| compound | space group | system | experimental value | method | remark | result |
|---|---|---|---|---|---|---|
| tetragonal MnV3 | P4/mmm, no. 123 | - | - | LDA | - | volume per atom 11.8 Å3/atom |
| trigonal BaF6MnZn | P312, no. 149 | - | - | PBEsol+U | - | volume per atom 15.9 Å3/atom |
| PdGe | P213 | - | PdGe (Pnma): volume 15.75 Å³/atom (diffraction) | HSE06 | - | volume per atom 15.6 Å3/atom |
| tetragonal AgCuIn2Te4 | I-42m, no. 121 | biaxially strained by +1% in the (001) plane | - | r²SCAN | without LO-TO splitting | highest Γ-point phonon frequency 171 cm^-1 |
| rhombohedral AuLa2Rh | R3m, no. 160 | - | - | GGA-PBEsol | - | volume per atom 26.7 Å3/atom |
| elpasolite Cs2CuF6K | - | biaxially strained by -0.8% in the (111) plane | - | HSE12 | - | computed VBM–CBM gap 5.09 eV |
| AlB2-type B2V | - | - | volume 7.93 Å³/atom (295 K, diffraction) | GGA-PBEsol | - | volume per atom 7.7 Å3/atom |
| rhombohedral AlAsCdSe | R3m, no. 160 | - | - | r²SCAN | - | mass per unit volume 4.793 g/cm3; mean distance to the closest neighbouring atom 2.482 Å; lattice parameter a 4.120 Å; lattice parameter c 20.74 Å; ⟨d⟩ from the Cd site to its 4 NNs 2.638 Å |